MoLuO4 (space group #2) / HSE06 / V/N 13 Å3/atom
PbBa2O3 (space group #14) / HSE06 / V/N 21 Å3/atom
RuTeSe (space group #198) / r²SCAN+rVV10 / V/N 20 Å3/atom
HgCu2GeTe3S (space group #8) / r²SCAN+rVV10 / V/N 26 Å3/atom
Bi3Tl3Ho10 (space group #189) / r²SCAN+rVV10 / V/N 28 Å3/atom
V8MgO20 (space group #2) / r²SCAN+rVV10 / V/N 12 Å3/atom
CdP2 (space group P63/mmc) / optB86b-vdW / V/N 21 Å3/atom; vs lab value: CdP2 (Pna21): volume 23.07 Å³/atom (diffraction)
Ruddlesden-Popper MnCa2O4 (space group #142) / r²SCAN / V/N 11 Å3/atom
TlSbF6 (space group #148) / r²SCAN+rVV10 / V/N 15 Å3/atom
Ca4S3 (space group #221) / rev-vdW-DF2 / V/N 26 Å3/atom
SnGaTi4 (space group #187) / PBEsol / V/N 17 Å3/atom
Li2HfWO6 (space group R3) / PBEsol / V/N 11 Å3/atom
ceria (CeO2) (space group #225) / r²SCAN+U / V/N 13 Å3/atom; vs lab value: volume 13.19 Å³/atom (295 K, diffraction)
Mg3NF3 (space group Pm-3m) / r²SCAN / V/N 11 Å3/atom; vs lab value: volume 10.71 Å³/atom (diffraction)
TiZrC (space group #74) / PBEsol / V/N 15 Å3/atom
Ni2Li2Si (space group #166) / PBEsol / V/N 11 Å3/atom
ZnYPO (space group #129) / HSE06 / V/N 16 Å3/atom
Ni12Fe3Nb (space group #123) / r²SCAN / V/N 11 Å3/atom
FeMnSi2 (space group #225) / r²SCAN / V/N 10 Å3/atom
Sc3LiS4 (space group #65) / r²SCAN / V/N 18 Å3/atom
delta-PbRbI3 / HSE06+D3 / V/N 41 Å3/atom
quartz-type GaPO4 / r²SCAN+rVV10 / V/N 12 Å3/atom; vs lab value: volume 12.60 Å³/atom (173 K, diffraction)
AuSc3O (space group #140) / r²SCAN+rVV10 / V/N 16 Å3/atom
Pm2Se3 (space group Pnma) / r²SCAN / V/N 26 Å3/atom